Computed values

Task: estimate the r2SCAN+rVV10 result for Rb₂AuBr [Fm3̄m, cubic].
Answer: formation energy -1.1 eV per atom

Task: estimate the r²SCAN result for BaLuO(BO3) [P-6].
Answer: calculated band gap 4.1 eV

Task: estimate the HSE result for Sr₅Ca₃Si₄ [Pm, monoclinic].
Answer: calculated band gap 0.8 eV

Task: estimate the PBEsol+DMFT at 600 K, paramagnetic result for α-Sr₂VO₄ (double counting: following, kelvin: 600).
Answer: paramagnet's gap by DMFT 0.0 eV, mass enhancement by DMFT 2.6, electronic heat capacity coefficient γ by DMFT, per formula unit 33.8 mJ/(mol K²), paramagnet's largest lasting local moment along one axis by DMFT 0.8 μB and largest instantaneous local moment along one axis by DMFT 1.56 μB
When Sr2VO4 (I4/mmm) is measured, the band gap is 0.2 eV (film, optical conductivity).

Task: estimate the r2SCAN+rVV10 result for Cs₃Zn₄Sb₅O₁₈ [P321, trigonal].
Answer: shear modulus 24 GPa and Young's modulus 63 GPa

Task: estimate the r²SCAN result for Nb₂Rh₄ZnGa [P4/mmm, tetragonal].
Answer: formation energy -0.6 eV per atom

Task: estimate the G0W0 from r2SCAN result for cubic CsSrCl3 [Pm-3m].
Answer: calculated excess of the least direct gap over the band gap by G0W0, before the exciton 0.19 eV

Q: What does PBE0 give for Ba₃Ni₂O₄(PO₄)₂ [C2/m, monoclinic]?
A: The volume is 14 Å³ per atom.